RhSn (P-62m) was studied in PBEsol, where its net magnetic moment equals 0.0 μB/atom.
blossite (copper pyrovanadate) was studied in r2SCAN+U, where its largest atomic moment equals 0.71 μB, its magnetisation equals 0.00 T and its lead of parallel spins over the best other order equals -3 meV per magnetic atom. Experimentally, Cu2V2O7 (Fdd2) has an ordered moment of 0.93 μB (for Cu, neutron diffraction).
Cu7Ag (Fm-3m) was studied in r2SCAN, where its volume equals 12 Å³/atom.
GeAs (R3m) was studied in HSE06, where its theoretical band gap equals 0.2 eV. Measurements on GeAs (monoclinic layered, C2/m) find a band gap of 0.8 eV (single crystal, 77 K, scanning tunnelling spectroscopy).